Calculated properties

| crystal | space group | case | method | remark | result | experiment |
|---|---|---|---|---|---|---|
| scandium-doped GaN, rocksalt phase, doping level 12.5% of cation sites | - | stress-free, one quasi-random Ga42Sc6N48 cell | GGA-PBEsol | - | a-axis lattice parameter 4.257 angstrom | - |
| cubic zinc-blende AlN with 25% of the cations substituted by Cr | - | stress-free, one quasi-random Al36Cr12N48 cell | GGA-PBEsol | not checked against measurements; an electronic state is unsure | a-axis lattice parameter 4.387 angstrom | - |
| w-GaN:Sc with Sc at 33.3% of cation sites, filling adjacent (0001) cation layers successively | - | stress-free, Ga32Sc16N48 cell | HSE | - | a-axis lattice parameter 3.287 angstrom; lattice constant c 5.280 angstrom | - |
| rocksalt-structured GaN with 16.7% of its cation sites taken by Zn and 8.33% by Nb | - | stress-free, one quasi-random Ga36Zn8Nb4N48 cell | r²SCAN | not checked against measurements | a-axis lattice parameter 4.272 angstrom | - |
| rutile cell of 16 TiO2 formula units in which 1 La and 1 Ta occupy Ti sites | - | lowest arrangement found, stress-free, space group P1, the ideal rutile cell's axes a ≤ b | GGA-PBEsol | not checked against measurements; the rutile cell is partly reconstructed; the rutile cell can't hold a distortion that may lower it | cell length a 4.644 angstrom; unit cell parameter b 4.658 angstrom; lattice parameter c 3.014 angstrom; cell volume per formula unit 32.59 Å3; maximum absolute deviation of the lattice angles α, β, γ from 90° 1.5 deg | - |
| Ca3Zr2O7 (Ruddlesden-Popper) | - | (001) film at 0% biaxial strain, space group Cmc21, the ideal Ruddlesden-Popper cell's axes a ≤ b | r²SCAN+rVV10 | not checked against measurements | cell length a 4.031 angstrom; unit cell parameter b 4.031 angstrom; lattice parameter c 19.757 angstrom; cell volume per formula unit 160.50 Å3; average bond angle at the anions bridging octahedra 146.1 deg | - |
| rutile TiO2 with 1 Al for Ti and 1 Ta for Ti in 8 formula units | - | lowest arrangement found, (110) film clamped to the lattice of IrO2, space group Cm, the ideal rutile cell's axes a ≤ b | GGA-PBEsol | not checked against measurements; for one orientation of the dopants | cell length a 4.495 angstrom; unit cell parameter b 4.495 angstrom; lattice parameter c 3.154 angstrom; cell volume per formula unit 31.87 Å3; maximum absolute deviation of the lattice angles α, β, γ from 90° 0.3 deg | - |
| gallium-doped Al0.67Sc0.33N, rocksalt phase, doping level 25% of cation sites | - | stress-free, one quasi-random Al20Sc16Ga12N48 cell | r²SCAN+rVV10 | - | a-axis lattice parameter 4.252 angstrom | - |
| polar orthorhombic (Pca21) Hf0.5Zr0.5O2 with Y on 6.25% of the cation sites and compensating vacancies on 1.56% of the O sites | - | stress-free, one quasi-random Hf15Zr15Y2O63 cell | GGA-PBEsol | - | a-axis lattice parameter 5.253 angstrom; b-axis lattice parameter 5.050 angstrom; lattice constant c 5.084 angstrom | - |
| MoNiP8 | P-31c | - | r²SCAN | - | a-axis length 6.239 angstrom; lattice parameter c 8.754 angstrom | a = 6.222, c = 8.73 Å (diffraction) |
| wz-AlN with a cation-site Sb concentration of 33.3% | - | stress-free, one quasi-random Al32Sb16N48 cell | HSE | not checked against measurements | a-axis lattice parameter 3.270 angstrom; lattice constant c 5.337 angstrom | - |
| Ti-site co-substituted SrTiO3 perovskite (1 In + 1 Nb, 4-f.u. cell) | - | lowest arrangement found, stress-free, space group P1, pseudocubic axes a ≤ b ≤ c | r²SCAN+rVV10 | not checked against measurements | cell length a 3.964 angstrom; unit cell parameter b 3.970 angstrom; lattice parameter c 4.001 angstrom; cell volume per formula unit 62.97 Å3; average bond angle at the anions bridging octahedra 165.0 deg; maximum absolute deviation of the lattice angles α, β, γ from 90° 0.2 deg | - |
| GaN:Be,O (rock salt, Be cation fraction 8.33%, O anion fraction 8.33%) | - | stress-free, one quasi-random Ga44Be4N44O4 cell | r²SCAN | not checked against measurements | a-axis lattice parameter 4.212 angstrom | - |
| Ti-site co-substituted SrTiO3 perovskite (1 Ga + 1 Nb, 8-f.u. cell) | - | lowest arrangement found, stress-free, space group P1, pseudocubic axes a ≤ b ≤ c | r²SCAN+rVV10 | not checked against measurements | cell length a 3.901 angstrom; unit cell parameter b 3.901 angstrom; lattice parameter c 3.922 angstrom; cell volume per formula unit 59.67 Å3; average bond angle at the anions bridging octahedra 172.4 deg | - |
| layered hexagonal (held flat) Al0.75Sc0.25N with Y on 16.7% of the cation sites | - | clamped to the wurtzite phase's (0001) plane at +3% biaxial strain, one quasi-random Al28Sc12Y8N48 cell | r²SCAN | not checked against measurements | a-axis lattice parameter 3.455 angstrom; lattice constant c 4.524 angstrom | - |
| rock salt AlN with Hf on 4.17% of the cation sites and C on 4.17% of the anion sites | - | stress-free, one quasi-random Al46Hf2C2N46 cell | r²SCAN+rVV10 | not checked against measurements | a-axis lattice parameter 4.075 angstrom | - |